Computed values

At the MACE-MPA-0 (machine-learned potential) level, CaMg$_3$La$_2$ in P4/mmm, no. 123 shows a volume of 31 Å³/atom.

According to r2SCAN+D3(BJ), Ga2SeS in R3m (+1% uniaxial strain along [1-100]) has a volume of 23 Å³/atom.

At the GGA-PBEsol level, VTa$_4$NbC$_6$ in P$\bar{3}$m1, no. 164 shows a volume of 11 Å³/atom.

At the DFT-LDA level, Ca2AuCu in P4/mmm shows a volume of 21 Å³/atom.

According to PET-MAD-S 1.6+D3(BJ) (machine-learned potential), HfS2 in Pa-3 has a volume of 20 Å³/atom.

According to PET-OMat-S (machine-learned potential), Ga$_8$PAs$_7$ in R3m, no. 160 has a volume of 23 Å³/atom.

According to r2SCAN meta-GGA, LuAlTa$_2$O$_8$ in Cmmm, no. 65 has a volume of 12 Å³/atom.

At the PET-OMat-S (machine-learned potential) level, TaV$_3$Rh$_4$ in I4/mmm, no. 139 shows a volume of 14 Å³/atom.

At the HISS level, NiCr$_2$SnO$_6$ in R3, no. 146 shows a volume of 10 Å³/atom.

According to PET-OMat-S (machine-learned potential), Rb$_2$KTlCl$_4$ in P2/m, no. 10 has a volume of 36 Å³/atom.

At the PET-OMAD-S (machine-learned potential) level, CuHg2AlSe4 in I-42m shows a volume of 25 Å³/atom.

According to PET-OMAD-S (machine-learned potential), tetragonal yttrium niobate (+2.4% biaxial strain parallel to (001)) has a volume of 13 Å³/atom. Experimentally, unstrained YNbO4 (C2/c) has a volume of 12.36 Å³/atom (diffraction).

According to vdW-DF-C09, NaAg$_4$Br$_5$ in I4/mmm, no. 139 (-1.6% biaxial strain parallel to (001)) has a volume of 23 Å³/atom.

According to r2SCAN meta-GGA, NbCu2 in Immm has a volume of 14 Å³/atom.

According to PET-MAD-S 1.6+D3(BJ) (machine-learned potential), MgZn3O4 in P-43m (at 4 GPa) has a volume of 11 Å³/atom.

At the r2SCAN meta-GGA level, Hg$_5$SSe$_4$ in R3m, no. 160 shows a volume of 29 Å³/atom.

At the PET-OMat-S (machine-learned potential) level, MnTiNbAu in P4mm, no. 99 shows a volume of 16 Å³/atom.

At the DFT-LDA level, SnSeTe in P$\bar{3}$m1, no. 164 (+3% biaxial strain parallel to (0001)) shows a volume of 26 Å³/atom.

According to GGA-PBEsol, CaZr$_2$Ir$_2$ in I4/mmm, no. 139 has a volume of 22 Å³/atom.

According to PBEsol+D3(BJ), Mg4CdZnS6 in P2/m has a volume of 17 Å³/atom.

At the r2SCAN meta-GGA level, MgRh$_2$ in Fd$\bar{3}$m, no. 227 shows a volume of 16 Å³/atom.

According to r2SCAN meta-GGA, La$_2$AgZn$_3$ in Cm, no. 8 has a volume of 23 Å³/atom.

According to r2SCAN meta-GGA, BaMgSn$_2$Te$_4$ in P2/m, no. 10 has a volume of 34 Å³/atom.

At the LAK level, triiron aluminide in Fm$\bar{3}$m, no. 225 shows a volume of 13 Å³/atom.